DFT results

AlCu4 (space group Cmmm, No. 65); PET-OMat-S (machine-learned potential); atomic volume 13.9 Å^3/atom
Al2GaIn3Sb6 (space group Pmm2, No. 25); DFT (PBEsol); lowest zone-center optical phonon frequency (negative if imaginary) 35.04 cm^-1
ordered Ba0.5Sr0.5ZnSi (space group P-3m1, No. 164); HSE12; atomic volume 25.5 Å^3/atom
WBaF6 (space group Fm-3m, No. 225), +1% uniaxial strain along [001]; r2SCAN meta-GGA; calculated density 3.794 g/cm³; mean nearest-neighbor separation 2.043 Å; shortest Ba nearest-neighbour distance 2.585 Å; longest Ba–X distance (X = first-shell neighbor) 2.633 Å; avg. transverse strain εT -0.079 %
AuAg (space group P4/nmm); rev-vdW-DF2; mean density of states in a window of roughly ±0.2 eV centred on EF 0.298 states/eV per atom; average electron speed at the Fermi level 11.28 10⁵ m/s
PdW4 (space group Fmmm, No. 69); r2SCAN meta-GGA; E_f 0.08 eV atom⁻¹
ordered Sc0.2In0.6Ga0.2N (space group R3m, No. 160), -0.75% biaxial strain in the (0001) plane; HISS; atomic volume 14.0 Å^3/atom
Tl2SnPbS3 (space group Cm); r2SCAN meta-GGA; me* 0.23 m₀
PtCo (space group Pmma, No. 51); EAM (force field) (remark: not the ground state); θD from elastic constants 255.2 K
Cu2SrSiSSe3 (space group P1, No. 1); DFT (PBEsol); E_f -0.78 eV atom⁻¹
NiAs-type SnIr, +0.5% biaxial strain in the (11-20) plane; optB88-vdW; mean density of states in a window of roughly ±0.2 eV centred on EF 0.392 states/eV per atom; average electron speed at the Fermi level 7.724 10⁵ m/s; strain energy 0.571 meV/atom; avg. in-plane stress (+ = tension) 0.929 GPa
RhLaP (space group I4_1md, No. 109); HSE12s; computed bandgap energy 0.00 eV; vs observed: band gap = 0 eV (a metal, no gap)
chalcopyrite SnZnSb2, -3% uniaxial strain along [110]; vdW-DF-C09 (remark: without LO-TO splitting); highest phonon wavenumber at q = 0 (without LO–TO splitting) 227 cm^-1
ordered In0.25Al0.75P0.75As0.25 (space group P3m1, No. 156); HSE06 hybrid DFT; E_f -0.58 eV atom⁻¹
PbZr2HfO8 (space group I-42m, No. 121); DFT (PBEsol); computed bandgap energy 2.15 eV
Sr6SiGeO2 (space group Imm2), at 1 GPa; rev-vdW-DF2 (remark: doubtful: the cell isn't fully relaxed); atomic volume 25.5 Å^3/atom
Cu3Au-type Pt3Hf; DFT (PBEsol); atomic volume 15.8 Å^3/atom; vs observed: Pt3Hf (P63/mmc): volume = 15.83 Å³/atom (diffraction)
ZnBaOTe (space group P6_3mc, No. 186); DFT (PBEsol); atomic volume 25.1 Å^3/atom
Zr2VAl3 (space group R-3m); r2SCAN meta-GGA; E_f -0.48 eV atom⁻¹
Ta4ZrRh (space group P4/mmm); PET-OMat-S (machine-learned potential); lowest zone-center optical phonon frequency (negative if imaginary) 61.52 cm^-1
Zr2TaSe4Te2 (space group C2/m); PET-OMAD-S (machine-learned potential); highest Γ-point phonon frequency of the simulation cell 250.4 cm^-1
ZrGeO4 (space group Cmmm); DFT-LDA; E_f -2.84 eV atom⁻¹
InGa3P2Sb2 (space group Pm), -4.5% uniaxial strain along [100]; r2SCAN meta-GGA; mean density of states in a window of roughly ±0.2 eV centred on EF 0.039 states/eV per atom; strain energy 21.39 meV/atom; axial stress under uniaxial loading (tensile positive) -6.061 GPa
BaPtZnIn (space group R3m), +0.75% uniaxial strain along [0001]; DFT (PBEsol) (remark: without LO-TO splitting); highest phonon wavenumber at q = 0 (without LO–TO splitting) 189 cm^-1